Calculated properties

When SrPt₂ZnAl (space group I4̄m2) is calculated with DFT-PBEsol, the formation enthalpy is -0.8 eV atom⁻¹.
When TiPd₃ (space group I4/mmm) is calculated with PBEsol+DMFT, the largest paramagnetic-state d-shell local moment at long times is 0.121 Bohr magnetons, the highest instantaneous on-site magnetic moment of the d electrons is 1.593 Bohr magnetons and the mass enhancement m*/m is 1.134.
When CSi₁₃ (space group R3m) is calculated with PET-OMat-S (machine-learned potential) (remark: without LO-TO splitting), the highest-frequency Γ mode without LO–TO splitting is 730 cm^-1.
When HgCd₃Se₂Te₂ (space group Cmm2) is calculated with DFT-PBEsol, the bulk elastic modulus is 46 GPa.
When MgCdO₂ (space group I4̄2d) is calculated with DFT-PBEsol, the cell volume per atom is 14 Å³ per atom.
We ran DFT (r2SCAN) on Cu₂CdHfSe₂Te₂ (space group Fmm2) (+1% biaxial strain in the (001) plane, other dimensions held) (remark: doubtful) and found that its total (electronic + ionic) dielectric constant is 12.
When eta-AuSn₄ (space group Ccce) is calculated with r²SCAN+SOC, the formation enthalpy is 0.0 eV atom⁻¹. Experiment gives AuSn4 (η, Aea2) a formation enthalpy of -38.7 kJ/mol (273 K).
When CdAl₄P₄Te (space group R3m) is calculated with hybrid DFT (HSE06), the formation enthalpy is -0.6 eV atom⁻¹.
We ran DFT (r2SCAN) on Hf₄RhIn (space group P4/mmm) and found that its mean density of states in a window of roughly ±0.2 eV centred on EF is 0.602 states/eV per atom.
When perovskite MgGeO₃ is calculated with MACE-MPA-0 (machine-learned potential), the cell volume per atom is 10 Å³ per atom. As measured, MgGeO3 (C2/c) has a volume of 10.88 Å³/atom (293 K, diffraction).
We ran MACE-MPA-0 (machine-learned potential) on Ga3InP3Sb (space group Amm2) and found that its cell volume per atom is 24 Å³ per atom.
When BeCdO₂ (space group I4̄2d) (at 3 GPa) is calculated with DFT (r2SCAN), the ΔV/V is -1.984 %.
We ran DFT-PBEsol on VAl3 (space group Pm-3m) (at 12 GPa) (remark: without LO-TO splitting) and found that its highest-frequency Γ mode without LO–TO splitting is 421 cm^-1.
We ran BEEF-vdW on La₂Ag₂SiSn (space group P3m1) and found that its formation enthalpy is -0.5 eV atom⁻¹.
We ran DFT (r2SCAN) on Hf4AgSnN2 (space group P-6m2) and found that its mass density is 12.33 g/cm3, its mean NN distance is 2.431 Å, its length of lattice vector a is 3.236 Å, its length of lattice vector c is 14.38 Å and its mean distance between the silver site and the 12 closest atoms is 3.105 Å.
We ran HSE12s+SOC on Sr₂Ni₂Ru₂Si₃Ge (space group C2) and found that its mean density of states in a window of roughly ±0.2 eV centred on EF is 0.241 states/eV per atom.